PBEsol+DMFT gives Sr2CuO4 (I4/mmm) a maximum long-time d-shell magnetic moment in the paramagnetic phase of 0.043 Bohr magnetons, a largest instantaneous d-electron local moment of 0.921 Bohr magnetons and a quasiparticle mass enhancement of 1.085.

r2SCAN meta-GGA predicts that CsYIn2I6 (R3) has a mean atomic volume of 49.8 Å3/atom.

DFT-LDA gives K2HgSe2 (I4/mmm) a conduction-band effective mass of 0.35 m₀.

rev-vdW-DF2 gives TaHf2S2Se4 (P3m1) a DOS within ~0.2 eV of E_F of 0.304 states/eV per atom.

PET-MAD-S 1.6 (machine-learned potential) gives AlIn3NP3 (Cm) (strained +3.6% in shear between [100] and [010]) a softest optical mode frequency at q = 0 (negative if unstable) of 59.74 1/cm.

DD-RSH-CAM gives Zn2PN3 (Cmc21) (-1% uniaxial strain along [100]) a theoretical band-gap energy of 4.93 eV. As measured, unstrained Zn2PN3 (Cmc21) has a band gap of 3.8 eV (powder, 295 K, diffuse reflectance).

MACE-MPA-0 (machine-learned potential) gives Zr2Zn3Ga (Pmm2) a softest optical mode frequency at q = 0 (negative if unstable) of 87.16 1/cm.

DFT (PBEsol) gives Sc3In2YN6 (P2/m) (remark: doubtful) a static relative permittivity of 79.2.

r2SCAN meta-GGA gives CdZn3Se2Te2 (Pm) a mean atomic volume of 27.1 Å3/atom.

HISS+SOC gives LuCuSn (P63mc) a theoretical band-gap energy of 0.00 eV.

r2SCAN meta-GGA predicts that Sr3CaBi6 (C2) has a DOS within ~0.4 eV of E_F of 0.394 states/eV per atom, a G_VRH of 16.98 GPa, a Young's modulus (Voigt–Reuss–Hill average) of 44.37 GPa, a maximum phonon frequency at Γ (simulation cell) of 148.8 1/cm, an energy relative to the composition-weighted average of Ca2Bi3 and Sr2Bi3 in their Immm forms of 4.361 meV per atom and a ν_H of 0.307.

MACE-MPA-0 (machine-learned potential) predicts that LaAuSi (I-4m2) has a mean atomic volume of 23.6 Å3/atom.

r2SCAN meta-GGA predicts that AlSbO4 (P21/c) has a crystallographic density D_x of 5.733 g/cm^3, an average distance from each atom to its closest neighbor of 1.910 angstrom, a cell length a of 5.392 angstrom, a cell length b of 4.565 angstrom, a c-axis lattice parameter of 5.475 angstrom and a ∠(a, c) of the conventional cell of 113.9 deg.

DFT (PBEsol) predicts that Zn2Sn2Bi3As (C2) has a ΔE_f of 0.06 eV per atom.

GW (G0W0 from HSE06) predicts that Ruddlesden-Popper Ba2SnO4 (I4/mmm) (under uniaxial strain of +3% in the [100] direction) has a theoretical direct gap E_g,dir of 5.236 eV.

HSE06 hybrid DFT predicts that TlSbF4 (C2) has a mean atomic volume of 21.8 Å3/atom. As measured, TlSbF4 (P21/c) has a volume of 18.04 Å³/atom (diffraction).